potassium hydrosulfide (1 1 0) (No. 11), 9.5 Å slab; PBE+D3; electron affinity 1.4 eV
rocksalt rubidium bromide (1 1 0) (No. 225), 19.4 Å slab; r2SCAN; theoretical smallest direct gap 4.513 eV [experiment: bulk RbBr (rock salt, Fm-3m): band gap 7.2 eV (mostly low-temperature values)]
NbW3Se8 (No. 25); GFN1-xTB (tight binding); density of states within about 0.4 eV of the Fermi level 0.417 states/eV per atom
zincblende Si0.5Ge0.5; PET-OMat-S (machine-learned potential); volume 22 Å³/atom
tetragonal zirconia, P_O, 1 out of 16; PBEsol; lattice constant c 5.233 Å; mean distance from the doped site to its 2 nearest neighbours 2.417 Å; change in volume per atom 7.018 %
rhodium trifluoride (11-20) (No. 167), 7.3 Å slab; BLYP; ionization potential 6.6 eV
HfSiC2 (11-20) (No. 160), 6.6 Å slab; PBE; ionization potential 3.8 eV
InGaO3 (0001) (No. 148), 14.0 Å slab; SevenNet-l3i5 (machine-learned potential); surface energy 1.0 J/m2
Cu3Al2, (001)-oriented slab, ~10 Å thick ({103} of the parent tetragonal lattice), outermost Al replaced by Co; PBEsol; work function 4.6 eV
PdNiGeSi (0 0 1) (No. 4), 11.1 Å slab; r2SCAN; surface energy 1.0 J/m2
ordered CdS0.5Te0.25Se0.25 (No. 6); r2SCAN; electron effective mass 0.11 m_e
AuSb2 (Pa-3), (001) surface, 10.0 Å film; PBE+D4; work function 4.2 eV
ZrSnS4, two-dimensional structure; PBE; electron affinity 6.3 eV
C (Fd-3m), neutral C vacancy, 54-atom cell, from the pure elements; GFN1-xTB (tight binding); formation energy 7.3 eV [experiment: C (graphite, P63/mmc): vacancy formation energy 7 eV (experimental estimate)]
Zr4TiC5 (C2/m), neutral C vacancy (next to 1 Ti and 5 Zr), 30-atom cell, from the pure elements; vdW-DF-C09 (remark: doubtful: it includes the strain energy of another functional's geometry); formation energy 1.4 eV
Si3H, sheet, with F for the outermost H; r2SCAN; ionization potential 7.0 eV
PdNiGe2 (0 1 0) (No. 26), 12.0 Å slab; r2SCAN; surface energy 1.6 J/m2
CsLaSi4 (No. 20), K_Cs, 12.5% K-doped; PBEsol; density of states within about 0.4 eV of the Fermi level 0.320 states/eV per atom
VAu4 (I4/m), (110) surface, 9.2 Å film; PBEsol; density of states within about 0.2 eV of the Fermi level 0.928 states/eV per atom; spin polarisation near the Fermi level 67.35 %; largest spin moment on one atom 2.403 μB
TiV4Si3 (No. 140); PBE; density of states within about 0.4 eV of the Fermi level 0.851 states/eV per atom
α-germanium selenide (No. 62), two-dimensional structure, thickness 1 layer; rev-vdW-DF2; ionization potential 4.7 eV [experiment: GeSe (orthorhombic (GeS-type, Pnma)): ionisation energy 5.47 eV (photoemission)]
vulcanite CuTe (Pmmn), sheet, 1 layer; r²SCAN+D3(BJ); mean distance to the nearest neighbour 2.585 Å; height between the outermost atoms 3.817 Å; lattice constant a 3.249 Å; lattice constant b 3.943 Å
ordered GaSb0.25P0.75 (No. 215); PBE+D3; shear modulus (Hill average) 44.02 GPa; Young's modulus (Hill average) 108.8 GPa; energy of mixing from GaSb and GaP in the F-43m structure 63.45 meV/atom; Poisson's ratio (Hill average) 0.235; Vickers hardness (empirical estimate) 6.647 GPa; longitudinal speed of sound in a polycrystal 5.311 km/s
YGa2N3 (No. 156), Mn_Ga (site 2 of 2), 1 out of 8; WC; theoretical gap between filled and empty levels 0.000 eV